Computed values

With PET-MAD-S 1.6 (machine-learned potential), we obtain for ordered Ta0.5Nb0.5N (Pmm2) a Hill shear modulus of 214.6 GPa, a VRH-averaged elastic modulus E of 510.7 GPa and a Poisson's ratio (Voigt–Reuss–Hill average) of 0.190.
With DFT-r2SCAN, we obtain for a neutral N vacancy in TiMoN2 (P-6m2) (36-atom cell) a mean density of states in a window of roughly ±0.4 eV centred on EF of 0.366 states/eV per atom.
Calculations on ordered ZnSe0.8Te0.2 (R3m) with PET-OMat-S (machine-learned potential) yield a Hill shear modulus of 26.04 GPa, a VRH-averaged elastic modulus E of 66.98 GPa, a Poisson's ratio (Voigt–Reuss–Hill average) of 0.286, a longitudinal acoustic velocity (polycrystalline average) of 4.105 km s⁻¹, an aggregate shear-wave velocity VS of 2.246 km s⁻¹ and a Debye temperature from elastic constants of 255.8 K.
Calculations on a sheet of W3Se5S with DFT-PBEsol (remark: doubtful) yield an electron affinity χ of 3.46 eV.
With DFT-r2SCAN, we obtain for Hf substituting for Y (HfY) (site 2 of 3) in Y3ScO6 (R3) (1-in-9 replacement) (remark: doubtful) a M_tot per cell of 1 μ_B and a maximum atom-resolved spin moment of 0.331 μ_B.
With DFT-PBEsol, we obtain for the (11-20) surface of CdZnSSe (P3m1) (4.1 Å film) an electron affinity χ of 3.65 eV.
With DFT-PBEsol, we obtain for an atomically thin sheet of SnSi3H an electron affinity χ of 3.85 eV.
With PBE+D3(BJ), we obtain for BiF5 (I4/m) (remark: doubtful) a unit-cell edge length a of 6.657 Å. In the lab, BiF5 (I4/m) shows a = 6.581, c = 4.229 Å (diffraction).
With DFT-PBE, we obtain for a thin film exposing the (100) face of YMnAl (film thickness ~10 Å, plane indexed on the ordered lattice) a net magnetization of 0.90 μB per atom.
With DFT-PBEsol, we obtain for Ge2SnSiO8 (Immm) a unit-cell edge length a of 5.850 Å, a b lattice parameter of 6.257 Å and a cell length c of 6.387 Å.
Calculations on a neutral S vacancy (next to 3 Ta) in TaWS2Se2 (P3m1) (24-atom cell) with PBE+D3(BJ) yield an average displacement of first-nearest-neighbor atoms away from the defect site of -0.083 Å and a displacement d_max of the most displaced host atom of 0.108 Å.
Calculations on a neutral vacant Be site (VBe) in BeTiCTe (R3m) (supercell size: 28 atoms, reference: pure elements) with RPBE (remark: doubtful: it includes the strain energy of another functional's geometry) yield an E_f of -0.34 eV.
Calculations on an ordered MgS0.75Te0.25(11-20) slab (P3m1) (6.2 Å thick film) with PET-OMat-S (machine-learned potential) yield a γ_surf of 0.41 J/m2.
Calculations on Ca3La3Cd2 (R-3m) with SevenNet-l3i5 (machine-learned potential) yield an elastic modulus C44 of 8.95 GPa, a highest Gamma-point phonon wavenumber of the calculated cell of 182.5 cm⁻¹, a Poisson's ratio (Voigt–Reuss–Hill average) of 0.297, a longitudinal acoustic velocity (polycrystalline average) of 2.858 km s⁻¹, an aggregate shear-wave velocity VS of 1.535 km s⁻¹ and a Debye temperature from elastic constants of 158.6 K.
Calculations on a B1 AgCl(001) slab (5.6 Å thick film) with PBE0@PBE yield a computed E_gap of 3.63 eV. When bulk AgCl (Fm-3m) is measured, the band gap is 3.25 eV (indirect).
Calculations on Sb2S3 (Pnma) with PBE+D3(BJ) yield a formation energy from the elements of -0.40 eV atom⁻¹. In experiments on it, the formation enthalpy is -35.7 kcal/mol (291 K).
With DFT-PBE, we obtain for an ordered Hf0.5Zr0.5Si(010) slab (Pmc21) (10.5 Å thick film) a work function Φ of 3.98 eV.
Calculations on a SrZrO2(11-20) slab (R3m) (3.6 Å thick film) with DFT-PBE yield a work function Φ of 1.15 eV.
With DFT (LDA), we obtain for an orthorhombic PtGe(100) slab (8.6 Å thick film) (remark: doubtful) a mean density of states in a window of roughly ±0.2 eV centred on EF of 0.409 states/eV per atom.
With DFT-PBEsol, we obtain for Si substituting for Al (SiAl) in Ti6InAlC2 (P4/mmm) (1-in-4 replacement) a substitutional energy of -0.36 eV.
Calculations on an In2GaP3(010) slab (Imm2) (18.2 Å thick film) with DFT-PBEsol yield an ionization potential of 5.07 eV.
With DFT-PBEsol, we obtain for vanadium substituting for Hf (4-fold site) in Hf2SnSiO8 (I-4m2) (1-in-4 replacement) a M_tot per cell of 1 μ_B and a maximum atom-resolved spin moment of 1.022 μ_B.
With DFT-PBEsol, we obtain for an ordered Ga0.5Al0.5N(11-20) slab (P3m1) (9.4 Å thick film) an electron affinity χ of 3.54 eV.
With DFT-PBE, we obtain for In2Al3P2As3 (R3m) a harmonic mean of the directional hole effective masses of 0.205 m₀, a Hill shear modulus of 35.47 GPa, a VRH-averaged elastic modulus E of 89.75 GPa, an elastic modulus C11 of 117.1 GPa and an elastic modulus C12 of 39.84 GPa.